tetragonal AuCu5Al2 (No. 139) was studied in optPBE-vdW, where its atomic volume equals 13.6 Å^3/atom. kesterite CdAg2SnS4 was studied in r2SCAN, where its atomic volume equals 24.6 Å^3/atom. Within r2SCAN, orthorhombic ordered CdS0.5Se0.5 (No. 25) is found to have an atomic volume of 27.1 Å^3/atom. When CaBr2 (Pnnm) is measured, the volume is 32.74 Å³/atom (diffraction). Within r2SCAN, rutile-type calcium bromide (No. 136) is found to have an atomic volume of 33.8 Å^3/atom. orthorhombic Y2Pt2Zn (No. 71) was studied in PET-MAD-S 1.6 (machine-learned potential), where its atomic volume equals 20.5 Å^3/atom. orthorhombic PbGeSi2O8 (No. 71) was studied in r2SCAN, where its atomic volume equals 9.6 Å^3/atom. Within rVV10, hexagonal GST-147 (under uniaxial strain of +0.8% in the [1-100] direction) is found to have an atomic volume of 33.2 Å^3/atom. rhombohedral Ba2BiTaO6 was studied in SevenNet-0 (machine-learned potential), where its atomic volume equals 16.3 Å^3/atom. Within r²SCAN50, Li2MgSiSe4 (I-4) is found to have an atomic volume of 23.3 Å^3/atom. chalcopyrite CdSnSb2 ((100) biaxial strain, ε = +2.4%) was studied in r2SCAN, where its atomic volume equals 35.7 Å^3/atom. Within r²SCAN+SOC, tetragonal Ti3Zn2Ga (No. 123) ((001) biaxial strain, ε = +0.75%) is found to have an atomic volume of 15.3 Å^3/atom. When unstrained LaFeO3 (Pnma) is measured, the volume is 12.10 Å³/atom (50 K, diffraction). Within PBEsol, rhombohedral lanthanum ferrite ((0001) biaxial strain, ε = +2.4%) (remark: doubtful) is found to have an atomic volume of 11.5 Å^3/atom. tetragonal Ti2CuPd5 (No. 139) ((001) biaxial strain, ε = -2.4%) was studied in r2SCAN, where its atomic volume equals 14.2 Å^3/atom. tetragonal RuCoNiAl3 (No. 99) ((110) biaxial strain, ε = -2%) was studied in HSE06, where its atomic volume equals 11.7 Å^3/atom. Within r²SCAN+SOC, tetragonal Sr2ZnGa3Al4 (No. 115) is found to have an atomic volume of 21.0 Å^3/atom. Within PBEsol, tetragonal Ti2CO (No. 123) is found to have an atomic volume of 9.6 Å^3/atom. rhombohedral ordered GaP0.4As0.4Sb0.2 (No. 160) ((10-10) biaxial strain, ε = +0.5%) was studied in GFN1-xTB (tight binding), where its atomic volume equals 24.4 Å^3/atom. Within HSE12+SOC, orthorhombic Ag2HgGeS2Te2 (No. 42) is found to have an atomic volume of 27.6 Å^3/atom. Within r²SCAN+SOC, orthorhombic Ti3Sn is found to have an atomic volume of 17.8 Å^3/atom. hexagonal W2Ru3Ir3 (No. 187) was studied in PET-OMat-S (machine-learned potential), where its atomic volume equals 14.5 Å^3/atom. Within PBEsol, trigonal PbCd2Se3 (No. 156) is found to have an atomic volume of 31.2 Å^3/atom. orthorhombic Cs2GeP2 (No. 72) was studied in LDA, where its atomic volume equals 31.8 Å^3/atom. CsKS (R-3m) was studied in PBEsol, where its atomic volume equals 38.1 Å^3/atom. Within HSE06, orthorhombic ordered Ga0.75In0.25P0.75Sb0.25 (No. 38) is found to have an atomic volume of 23.7 Å^3/atom. In experiments on Cu3N (Pm-3m), the volume is 13.87 Å³/atom (diffraction). Cu3N (Pm-3m) was studied in r2SCAN, where its atomic volume equals 13.6 Å^3/atom. orthorhombic PbSbO2Br (No. 63) was studied in r2SCAN, where its atomic volume equals 20.2 Å^3/atom. orthorhombic LaBr2I (No. 63) was studied in PBEsol, where its atomic volume equals 32.5 Å^3/atom. Within r²SCAN-L, Rh2CuSi (Fm-3m) is found to have an atomic volume of 12.7 Å^3/atom. Within r²SCAN+rVV10, Cu2SiS3 (Imm2) (-1.5% biaxial strain in the (010) plane) is found to have an atomic volume of 16.9 Å^3/atom. SiGeN2O (P21) was studied in SevenNet-0 (machine-learned potential), where its atomic volume equals 13.2 Å^3/atom. monoclinic AgSbS (No. 12) (at 6 GPa) was studied in PET-MAD-S 1.6+D3(BJ) (machine-learned potential), where its atomic volume equals 20.9 Å^3/atom. Tl3NbO4 (Imm2) (at 6 GPa) was studied in PBEsol, where its atomic volume equals 17.8 Å^3/atom.